Computed values

* hexagonal-diamond Ge (P63/mmc): GGA-PBE lattice constant a 4.062 Å, lattice constant c 6.700 Å, density 5.040 g/cm³, mean distance to the nearest neighbour 2.492 Å, shortest distance between two atoms other than H 2.492 Å [observed: Ge (Fd-3m): density = 5.36 g/cm³ (298 K); Ge (P63/mmc): a = 3.986, c = 6.577 Å (nanostructure, synchrotron X-ray diffraction)]
* ordered Sn0.125Ge0.625Si0.25 (P3m1, no. 156), As_{Si} center (site 2 of 2), 1 in 8: GGA-PBEsol lattice constant a 4.053 Å, lattice constant c 13.27 Å, mean distance from the doped site to its 4 nearest neighbours 2.515 Å, change in volume per atom 0.678 %
* Li4RhH4 (I4/m, no. 87): GGA-PBEsol lattice constant a 6.252 Å, lattice constant c 4.068 Å [observed: a = 6.338, c = 4.113 Å (tetragonal, single crystal, single-crystal X-ray diffraction)]
* GeSiN2O (Cm, no. 8): GGA-PBE lattice constant a 5.674 Å, lattice constant b 9.168 Å, lattice constant c 5.034 Å
* beta-Si3N4 (P63/m), Al substituting for Si, 1 in 12: GGA-PBEsol lattice constant a 7.670 Å, lattice constant c 2.925 Å, mean distance from the doped site to its 4 nearest neighbours 1.833 Å, change in volume per atom 1.607 %
* tsumoite (bismuth monotelluride), I_{Te} center (site 3 of 3), 1 in 18: rVV10 lattice constant a 4.556 Å, lattice constant c 24.33 Å, mean distance from the doped site to its 3 nearest neighbours 3.336 Å, change in volume per atom 0.952 %
* Ca6Cu3Al19Sn2 (Cmm2, no. 35), middle pair: GGA-PBEsol lattice constant a 5.940 Å, lattice constant b 17.86 Å, lattice constant c 11.35 Å, shortest distance between the two Sn atoms 4.186 Å
* ZrMo2 (I41/amd, no. 141), under -0.8% of biaxial strain in the (001) plane: GGA-PBEsol lattice constant a 5.282 Å, lattice constant c 7.604 Å
* ordered Sc0.75Ga0.25N (R-3m, no. 166), Co_{Ga} center, 1 in 4: GGA-PBE lattice constant a 3.163 Å, lattice constant c 30.26 Å, mean distance from the doped site to its 6 nearest neighbours 2.120 Å, change in volume per atom -1.502 %
* Hf2CN (R-3m, no. 166): GGA-PBEsol lattice constant a 3.223 Å, lattice constant c 15.79 Å
* iron diantimonide (FeSb2) (Pnnm, no. 58): GGA-PBE lattice constant a 5.757 Å, lattice constant b 6.512 Å, lattice constant c 3.316 Å, density 7.996 g/cm³, mean distance to the nearest neighbour 2.578 Å, shortest distance between two atoms 2.578 Å [observed: a = 5.82, b = 6.52, c = 3.19 Å (marcasite, single crystal, on the paper's own axes), density = 8.16 g/cm³ (loellingite, 298 K)]
* KF, (001) film, about 14 Å thick: GGA-PBE lattice constant a 3.828 Å, mean distance to the nearest neighbour 2.688 Å, height between the outermost atoms 10.83 Å
* 2H-SnS2 (P-3m1): PBE+D3(BJ) lattice constant a 3.664 Å, lattice constant c 5.788 Å [observed: a = 3.64, c = 5.87 Å (trigonal)]
* Cd2MnS3 (P3m1, no. 156): GGA-PBE (remark: not the ground state) lattice constant a 4.123 Å, lattice constant c 10.05 Å
* LuAu2In (Fm-3m), Al substituting for In, 25% Al: r²SCAN lattice constant a 6.826 Å, mean distance from the doped site to its 8 nearest neighbours 2.847 Å, change in volume per atom -1.933 %
* Ta3AlC2 MAX phase: GGA-PBE lattice constant a 3.101 Å, lattice constant c 19.26 Å [observed: a = 3.09, c = 19.16 Å]
* CoAl5 (P2/m), under +2% of biaxial strain in the (001) plane ({111} on the underlying cubic axes): GGA-PBE lattice constant a 4.855 Å, lattice constant b 2.895 Å, lattice constant c 6.407 Å
* TaNiAl2 (I-4m2), Zn substituting for Ni, 1 in 9: GGA-PBE lattice constant a 3.807 Å, lattice constant c 8.248 Å, mean distance from the doped site to its 12 nearest neighbours 2.808 Å, change in volume per atom 0.816 %
* ordered Zr0.25Ti0.75Si2 (C222, no. 21): GGA-PBE lattice constant a 8.392 Å, lattice constant b 8.680 Å, lattice constant c 4.882 Å
* TlIn (R-3m, no. 166): GGA-PBE lattice constant a 3.464 Å, lattice constant c 17.06 Å
* ordered Mg0.5Zn0.5O (Cm, no. 8), Cu_{Zn} center (site 2 of 3), 1 in 9: GGA-PBEsol lattice constant a 10.72 Å, lattice constant b 3.241 Å, lattice constant c 9.037 Å, mean distance from the doped site to its 4 nearest neighbours 1.988 Å, change in volume per atom -0.157 %
* TiSnSe4 (P3m1), As substituting for Se (site 3 of 4), 1 in 16: r2SCAN+D3(BJ) lattice constant a 3.704 Å, lattice constant c 12.17 Å, mean distance from the doped site to its 3 nearest neighbours 2.557 Å, change in volume per atom -1.268 %
* Hf3ZnN (Cmcm, no. 63), O_{N} center, 1 in 6: r²SCAN lattice constant a 3.321 Å, lattice constant b 11.19 Å, lattice constant c 8.764 Å, mean distance from the doped site to its 6 nearest neighbours 2.272 Å, change in volume per atom -0.137 %
* GaAl5N6 (Cm, no. 8), Sn_{Al} center (site 5 of 5), 10% Sn: LDA lattice constant a 11.52 Å, lattice constant b 3.133 Å, lattice constant c 7.478 Å, mean distance from the doped site to its 4 nearest neighbours 2.124 Å, change in volume per atom 4.335 %